Compound; Symmetry; System; Theory; Remark; Result; experiment
rutile (TiO2); -; -; HSE06+D3; -; net magnetization 0.00 μ_B/atom; -
La2NaCsO4; P21/m; -; r2SCAN+rVV10; -; net magnetization 0.00 μ_B/atom; -
CuKSe; P63/mmc; -; r²SCAN; -; relative mass loss Δm/m_0 for the first Se removal step 14.5 %; -
Al2KGe2; I4/mmm; -; r²SCAN; -; cell volume per atom 24.5 Å3/atom; -
VBr3; P63/mcm; double counting: following, kelvin: 600; PBEsol+DMFT at 600 K, paramagnetic; -; "largest screened local moment along one axis from paramagnetic DMFT 2.0 μB; maximum instantaneous local moment along a single axis (DMFT) 2.34 μB"; -
Cu3O4; Fm-3m; -; r²SCAN; -; "density 4.83 g/cm3; E_coh 3.78 eV per atom; density of states at the Fermi level 0.30 per eV per atom"; -
TiCs2S3; Cmcm; -; r2SCANh; -; cell volume per atom 31.4 Å3/atom; -
RuLaNaH6; F-43m; pair: La Na; PET-MAD, in a cluster expansion on structures that the potential relaxed and DFT didn't; -; "disordering temperature from a cluster expansion fitted to a machine-learning potential 2803 K; onset temperature of the fully disordered phase (ML-potential cluster expansion) 2875 K; antisite concentration at 1000 K from a cluster expansion fitted to a machine-learned potential 0.0 %; ordering energy ΔE_ord (CE trained on ML potential energies) 49 meV atom⁻¹"; -
TaMnRbS4; Ama2; -; r2SCAN+rVV10; -; ΔH_f -1.20 eV per atom; -
Sn2RuLa; Cmcm; -; PBE; -; compression modulus 85 GPa; -
Lu2AsO2; Ibam; -; r²SCAN; -; net magnetization 0.00 μ_B/atom; -
PdSeO4; C2/c; -; r²SCAN; -; "G 12 GPa; elastic modulus (E) 30 GPa"; -
BiPdCs2As; Ama2; -; HSE06; -; theoretical bandgap 1.33 eV; -
Mn2NiSbO6; P1; -; r2SCAN+rVV10; -; "density 5.97 g/cm3; formation energy with respect to competing phases 61 meV atom⁻¹; E_coh 4.91 eV per atom"; -
TiNaSi2O6; C2/c; -; r2SCAN+U; -; cell volume per atom 11.0 Å3/atom; volume = 10.93 Å³/atom (210 K, diffraction)
Ni2CuO3; Cmcm; -; r2SCAN+U; -; "density 6.70 g/cm3; formation energy with respect to competing phases 36 meV atom⁻¹"; -
pyrite-type MnSe2; Pa-3; -; r²SCAN; -; "maximum on-site magnetic moment 4.35 μB; saturation magnetization 0.00 T; energy of the lowest non-ferromagnetic order relative to the ferromagnetic state -102.7 meV per magnetic atom"; "ordered moment = 5 μB (cubic, for Mn, 4.2 K); MnSe2 (P-3m1): saturation moment per atom = 1.3 μB (monolayer, film, approximate, MBE-grown on GaSe-seeded GaAs)"
LiCdInF6; P-31c; -; r²SCAN; -; net magnetization 0.00 μ_B/atom; -
Sc2TcO5; C2/c; -; r²SCAN; -; net magnetization 0.00 μ_B/atom; -
Er4Ba3O9; R3; -; PBE; 4f moments left out; net magnetization 0.00 μ_B/atom; -
ScGa3; Pmmn; -; r²SCAN; -; net magnetization 0.00 μ_B/atom; -
KCsGe2Cl6; Fm-3m; -; r2SCAN+rVV10; -; cell volume per atom 28.2 Å3/atom; -
Fe3TlTe3; P63/m; -; r²SCAN; -; net magnetization 0.86 μ_B/atom; -
MnBr3; R3; transition: Curie; r2SCAN+rVV10 fit to orders; -; "Weiss temperature θ from a fit to spin-configuration energies 125 K; spin-wave bandwidth (total-energy mapping method) 33 meV; magnon stiffness by total-energy mapping analysis 76 meV Å²"; -